DFT results

Within MS2, GaBP2 (space group P3m1) is found to have a calculated band gap Eg of 0.68 eV.
Within revTPSS, MoWN2 (space group No. 164) is found to have an electronic density of states near the Fermi level (within about 0.2 eV) of 0.429 states/eV per atom and an average vF of 7.461 10⁵ m/s.
Within PBE, Pb2AlTaO6 (space group P4/mmm) is found to have a Debye characteristic temperature from elastic data of 466.2 K.
Within PBEsol, GaInAl2O6 (space group No. 187) is found to have a calculated density of 5.104 g/cc, a mean NN distance of 1.974 Å, a unit-cell edge length a of 3.251 Å, a unit-cell parameter c of 11.89 Å and a mean Al-site bond distance (CN = 6) of 2.070 Å.
Within r2SCAN, Mn2CaSb2 (space group No. 164) ((0001) plane strained biaxially by -2.4%, remaining dimensions unchanged) is found to have a highest spin magnetic moment among all atomic sites of 4.173 Bohr magnetons. Measurements on unstrained Mn2CaSb2 (P-3m1) find an ordered moment of 3.4 μB (for Mn, neutron diffraction).
Within revTPSS, Ti5C2N3 (space group No. 139) (remark: doubtful: it includes the strain energy of another functional's geometry) is found to have a ΔEf of -1.49 eV per atom.
Ga3InN3Sb (space group No. 156) was studied in LDA, where its average volume per atom equals 15.1 Å3/atom.
V2TaHfSi4 (space group No. 47) was studied in PBE (remark: doubtful: the average over energy may be far from the value at the Fermi level itself, and can even change the other way), where its electronic density of states near the Fermi level (within about 0.2 eV) equals 0.579 states/eV per atom.
Within r2SCAN, InCu2ScO4 (space group No. 164) ((0001) biaxial strain, ε = -1%) is found to have a wavenumber of the lowest-lying optical phonon at the Brillouin zone centre (negative if imaginary) of 44.45 1/cm.
Within GFN1-xTB (tight binding), NiSi2 (space group No. 225) (8 GPa) is found to have an average volume per atom of 14.0 Å3/atom. Experimentally, NiSi2 (Fm-3m) at ambient pressure has a volume of 13.17 Å³/atom (diffraction).
ZnSnTe2 (space group P-6m2) was studied in rev-vdW-DF2 (remark: doubtful: the gap is so narrow that the bands may be inverted), where its harmonic mean of the directional hole effective masses equals 0.306 mₑ.
GeSi2 (space group No. 119) ((001) biaxial strain, ε = +0.5%) was studied in SCAN, where its strain energy equals 0.529 meV per atom and its mean in-plane normal stress in the tension-positive convention equals 0.860 GPa.
Within r2SCAN, FeCoV2O6 (space group P-1) is found to have a highest spin magnetic moment among all atomic sites of 3.750 Bohr magnetons.
Within PBEsol, matlockite-type SrFCl (space group No. 129) ([100] axis strained uniaxially by -1.5%) is found to have a static relative permittivity of 8.4. Measurements on unstrained SrFCl (P4/nmm) find a static permittivity of 7 (along c).
Within PBEsol, CdNi2O4 (space group Fd-3m) (spins alternating (001) planes) is found to have an electronic density of states near the Fermi level (within about 0.4 eV) of 0.518 states/eV per atom, a near-EF spin polarization of 17.48 %, a highest spin magnetic moment among all atomic sites of 1.009 Bohr magnetons and an E − E(FM start) of 0.70 meV per Ni atom.
Within AM05, 6H-SiC ([11-20] axis strained uniaxially by +1%) is found to have a harmonic mean of the directional hole effective masses of 0.618 mₑ. When SiC (6H, P63mc) is measured, the hole mass is 1 m_e (p-type, Hall measurements).
BaGe2O5 (space group No. 2) was studied in HSE06@PBE, where its calculated minimum direct energy gap equals 4.032 eV.
Within PBE, Li3SbNi2O6 (space group No. 15) (remark: doubtful) is found to have a harmonic mean of the directional hole effective masses of 8.617 mₑ.
Within PBE, an isolated sheet of Si4Ge2As3P3 (remark: doubtful) is found to have an ionization potential (IP) of 5.51 eV.
cubic perovskite SrTaO3 (space group Pm-3m) was studied in PBEsol, where its bulk modulus B equals 200 GPa.
GaAlCu2O4 (space group No. 164) was studied in PBE+U, where its elastic stiffness coefficient c33 equals 466.1 GPa, its elastic stiffness coefficient c44 equals 27.56 GPa, its νH equals 0.321, its longitudinal wave velocity of the polycrystalline aggregate equals 6.562 km s⁻¹, its transverse acoustic velocity vT in polycrystalline form equals 3.369 km s⁻¹ and its Debye characteristic temperature from elastic data equals 507.0 K.
Within LDA (VWN), an isolated sheet of WS2 (under an in-plane biaxial strain of -1.5%) is found to have a calculated minimum direct energy gap of 2.238 eV.
Within PBE, ferroelectric orthorhombic HfO2 (remark: doubtful) is found to have an average volume per atom of 11.4 Å3/atom. As measured, HfO2 (P21/c) has a volume of 11.53 Å³/atom (diffraction).
Within PW91, a sheet of SnGeSe2 (+1.2% biaxial strain in its plane) (remark: doubtful: the k-points may have missed a band edge, or a crossing of bands) is found to have an ionization potential (IP) of 4.98 eV.